crystal, symmetry, case, theory, remark, result, measured
FeCoNi2B2, Fmm2, -, SevenNet-0 (machine-learned potential), without LO-TO splitting, top zone-centre optical mode 541 cm⁻¹, -
Ge3Si, Cm, "Ga substituting for Ge (site 6 of 9), 11.1% Ga", DFT (PBE), -, calculated electronic gap between occupied and empty levels 0.000 eV, -
AlB2N3, No. 119, -, HSE06@PBE, -, calculated band gap 4.58 eV, -
MgZn3S4, No. 25, under +3% of biaxial strain in the (001) plane, PBEsol+U, -, calculated width of the largest electronic gap close to EF 2.104 eV; calculated electronic gap between occupied and empty levels 2.104 eV, "Zn0.75Mg0.25S (alloy, P63mc): band gap = 3.95 eV (film, 300 K, optical transmission)"
rock-salt lanthanum monoselenide, -, "neutral La self-interstitial, 32-atom cell, La-rich", PET-MAD-S 1.6 (machine-learned potential), -, defect formation enthalpy ΔHf 5.40 eV, -
Ca8Bi4SO, No. 65, -, HSE06+D3(BJ), doubtful: it includes the strain energy of another functional's geometry, mixing energy relative to Ca4Bi2O and Ca4Bi2S in the I4/mmm structure -18.39 meV/atom, -
HfZr3O8, No. 121, "neutral vacant O site (next to 2 Zr), 24-atom cell, from the pure elements", MACE-MPA-0 (machine-learned potential), -, defect formation enthalpy ΔHf 5.75 eV, -
NiCo2Ge2, P3m1, "(11-20) surface, 7.7 Å film", DFT-LDA, -, surface energy γ 1.86 J m⁻², -
GaAlN2, No. 156, -, MACE-MPA-0+D3(BJ) (machine-learned potential), -, average volume per atom 11.0 Å^3/atom, -
MgZnO2, No. 65, "(010)-oriented surface, 7.7 Å film", DFT-LDA, -, surface energy γ 3.47 J m⁻², -
lithium bismuthate (LiBiO3), No. 167, -, WC, -, ΔHf -1.19 eV atom⁻¹, -
HfTiNbN3, No. 107, "(110)-oriented surface, 4.4 Å film", DFT (PBE), doubtful: it includes the strain energy of another functional's geometry, surface energy γ 1.26 J m⁻², -